Calculated properties

Formula; Space group; Case; lab value; Functional; Remark; Result
NaLiNb2O6; R3; +0.8% biaxial strain in the (11-20) plane; -; PBE; -; V/N 11.9 Å^3/atom
W₂S₃Te; No. 26; uniaxial strain ∥ [100]: -1.2%; -; PBE+D3(BJ); -; "maximum first-shell S–neighbour separation r_max 2.420 Å; average strain perpendicular to the loading direction 0.193 %"
InAlO₃; No. 160; uniaxial strain ∥ [0001]: +0.8%; -; PBE; -; V/N 11.3 Å^3/atom
CdBiO₂Cl; No. 11; -; -; HSE06@PBE; -; computed E_g^dir 4.165 eV
Ba₂InSbSe₅; No. 36; uniaxial strain ∥ [001]: +2.25%; unstrained Ba2InSbSe5 (Cmc21): volume = 29.56 Å³/atom (153 K, diffraction); PBEsol; -; V/N 29.4 Å^3/atom
Ti₅TaO₁₀; No. 38; -; -; MACE-MPA-0 (machine-learned potential); without LO-TO splitting; highest optical phonon frequency at Γ 581 1/cm
ScGe₂SbTe₅; No. 156; -; -; LDA; doubtful: the gap is so narrow that the bands may be inverted; electron effective mass m* 0.43 m_0
PdNi₃Ge₄; No. 6; -; -; MACE-MPA-0 (machine-learned potential); without LO-TO splitting; highest optical phonon frequency at Γ 250 1/cm
Nb₅C₂N₃; No. 166; -; -; PET-OMat-S (machine-learned potential); -; enthalpy of formation -0.79 eV per atom
InGa₅S₆; No. 8; -; -; r2SCAN+D3(BJ); doubtful; electron effective mass m* 0.44 m_0
Mg6SnS4Te3; Immm; +1% biaxial strain in the (001) plane; -; PET-OMAD-S+D3(BJ) (machine-learned potential); -; V/N 21.3 Å^3/atom
Sc₂InGa₂N₅; No. 166; (0001) biaxial strain, ε = +0.75%; -; PBE; -; perpendicular strain ε_⊥ along the (0001) normal -0.320 %
La₂CoTiO₆; No. 225; -; -; vdW-DF-C09; -; computed electronic band gap 0.00 eV
Mg₅Au; No. 155; -; -; LDA; -; density of states within about 0.2 eV of the Fermi energy 0.300 states/eV per atom
Ti2C; Fd-3m; -; a = 8.6 Å (ordered carbon vacancies, 33 at.% C); PBEsol; -; "lattice parameter a 8.549 Å; mass density 4.582 g/cm^3; average nearest-neighbor distance ⟨d_NN⟩ 2.088 Å"
BaCrSb₂; No. 139; -; -; PBE; -; magnetic moment per atom 0.00 μB per atom